DFT results

## wurtzite GaAs
HISS results
remark: without LO-TO splitting
maximum zone-center phonon frequency (no LO-TO splitting): 279 1/cm
measured: GaAs (P63mc): highest zone-centre phonon 267 cm⁻¹ (nanostructure, Raman scattering at room temperature)

## MgZn2SSe2 (No. 156)
DFT (PBEsol) results
remark: without LO-TO splitting
maximum zone-center phonon frequency (no LO-TO splitting): 294 1/cm

## Pb6SSeTe4 (No. 156)
r2SCAN+rVV10 results
remark: without LO-TO splitting
maximum zone-center phonon frequency (no LO-TO splitting): 193 1/cm

## HfNbCN (No. 123)
PET-OMAD-S (machine-learned potential) results
remark: without LO-TO splitting
maximum zone-center phonon frequency (no LO-TO splitting): 574 1/cm

## AgCuCdSiS4 (No. 82)
DFT (r2SCAN) results
remark: without LO-TO splitting
maximum zone-center phonon frequency (no LO-TO splitting): 497 1/cm

## tetragonal scheelite BiVO4, ε_biax = +2% in the (001) plane
DFT (PBEsol) results
remark: without LO-TO splitting
maximum zone-center phonon frequency (no LO-TO splitting): 796 1/cm
measured: unstrained BiVO4 (C2/c): highest zone-centre phonon 831 cm⁻¹ (295 K, Raman scattering)

## Cu2MgSiTe4 (I-4)
PET-MAD-S 1.6 (machine-learned potential) results
remark: without LO-TO splitting
maximum zone-center phonon frequency (no LO-TO splitting): 329 1/cm

## Hf3VCN3 (No. 47)
DFT (PBEsol) results
remark: without LO-TO splitting
maximum zone-center phonon frequency (no LO-TO splitting): 670 1/cm

## WPtCu (P4/nmm)
DFT (PBEsol) results
remark: without LO-TO splitting
maximum zone-center phonon frequency (no LO-TO splitting): 237 1/cm

## Rb4Li2BiSb (Amm2), -1.5% uniaxial strain along [001]
DFT (PBEsol) results
remark: without LO-TO splitting
maximum zone-center phonon frequency (no LO-TO splitting): 429 1/cm

## HfW2O8 (No. 164)
HSE06+D3 results
remark: without LO-TO splitting
maximum zone-center phonon frequency (no LO-TO splitting): 1082 1/cm

## IrAg7 (No. 225)
hybrid DFT (HSE06) results
remark: without LO-TO splitting
maximum zone-center phonon frequency (no LO-TO splitting): 179 1/cm

## wurtzite MgSe (P63mc), +1% biaxial strain in the (0001) plane
DFT (PBEsol) results
remark: without LO-TO splitting
maximum zone-center phonon frequency (no LO-TO splitting): 281 1/cm

## SrHgIn2Ge (No. 107), ε_biax = -2.4% in the (110) plane
PET-MAD-S 1.6 (machine-learned potential) results
remark: without LO-TO splitting
maximum zone-center phonon frequency (no LO-TO splitting): 192 1/cm

## Ta3Pb (No. 123)
HISS results
remark: without LO-TO splitting
maximum zone-center phonon frequency (no LO-TO splitting): 196 1/cm

## Ba3NiO4 (No. 167), uniaxial strain ∥ [11-20]: +2.4%, transverse dimensions constant
DFT (r2SCAN) results
remark: without LO-TO splitting
maximum zone-center phonon frequency (no LO-TO splitting): 590 1/cm